First-principles data

| formula | space group | theory | result | experimental value |
|---|---|---|---|---|
| AlCaSiN3 | Cc | r2SCAN | unit-cell parameter a 9.850 Å; lattice parameter b 5.648 Å; c lattice constant 5.041 Å; beta 90.12 deg | - |
| γ-PbCsI3 | - | HSE06 | unit-cell parameter a 9.004 Å; lattice parameter b 12.514 Å; c lattice constant 8.814 Å | a = 10.434, b = 4.79, c = 17.761 Å (293 K, diffraction, on the paper's own axes) |
| sigma-phase AlTa2 | - | optB86b-vdW | unit-cell parameter a 9.886 Å; c lattice constant 5.187 Å | a = 9.828, c = 5.232 Å (Nb2Al type) |
| Pd3P2S8 | P-3m1 | rev-vdW-DF2 | unit-cell parameter a 6.871 Å; c lattice constant 7.319 Å | a = 6.836, c = 7.239 Å (trigonal, single crystal) |
| Hf-Au compound Hf2Au | I4/mmm | r2SCAN | unit-cell parameter a 3.227 Å; c lattice constant 11.674 Å | a = 3.231, c = 11.606 Å (X-ray powder diffraction) |
| CrBr3 | R-3 | vdW-DF2 | unit-cell parameter a 6.562 Å; c lattice constant 18.890 Å | a = 6.308 Å (BiI3 type) |
| AlBr3 (aluminum bromide) | P21/c | r2SCAN+D3 | unit-cell parameter a 7.478 Å; lattice parameter b 6.952 Å; c lattice constant 10.146 Å; beta 96.86 deg | - |
| Ca-Mg-Bi compound CaMg2Bi2 | P-3m1 | PBEsol | unit-cell parameter a 4.736 Å; c lattice constant 7.590 Å | a = 4.733, c = 7.678 Å (CaAl2Si2 type, trigonal, 300 K, neutron powder diffraction) |